When the (101) surface plane of Ge₂Pd₂Sr (I4/mmm, no. 139) (outermost layer Pd, subsurface Ge) is calculated with DFT (r2SCAN), the work function is 4.81 eV.
When the point defect V_Te in SeTeZn₂ (P3m1, no. 156) is calculated with r2SCAN+rVV10 with HSE06 band edges (remark: further charges may be stable), the E(2+/0) - E_VBM is 0.40 eV and the E_CBM - E(2+/0) is 1.10 eV.
We ran DFT (r2SCAN) on trirutile-type magnesium bismuthate and found that its calculated minimum vertical gap between the valence and conduction bands is 0.10 eV and its calculated Eg (with SOC) is 0.14 eV. In the lab, it shows an optical gap of 1.8 eV (at an unstated temperature, on a degenerate n-type polycrystal) and an optical gap of 1.8 eV (diffuse reflectance).
We ran DFT (r2SCAN) on the (10-14) surface plane of calcite-type scandium borate (outermost layer O, subsurface ScBO) and found that its ESS − EV (filled surface states) is 0.51 eV and its direction-averaged surface stress (tensile positive) is 1.1 N/m.
We ran DFT (r2SCAN) on Cu₂F₈Zr (I222, no. 23) and found that its atomic volume is 12.6 Å3/atom.
We ran r2SCAN with HSE06 band edges on the point defect F_S in AgPS₄Zn (Pna2₁, no. 33) (site 4a at 0.17 0.95 0.85) and found that its E(+/-) - E_VBM is 1.87 eV and its E_CBM - E(+/-) is 1.52 eV.
We ran r2SCAN+rVV10 with HSE06 band edges on interstitial Te in ZrOTe (P4/nmm) (in the growth that favours it most) and found that its E_form (EF at midgap) is 1.29 eV.
We ran r2SCAN with HSE06 band edges on the point defect Hfᵢ in HfO₈Zr₃ (I-42m, no. 121) (remark: further charges may be stable) and found that its E(4+/3+) - E_VBM is 3.86 eV, its E_CBM - E(4+/3+) is 1.96 eV, its E(3+/2+) - E_VBM is 3.95 eV, its E_CBM - E(3+/2+) is 1.88 eV, its E(2+/+) - E_VBM is 4.30 eV and its E_CBM - E(2+/+) is 1.53 eV.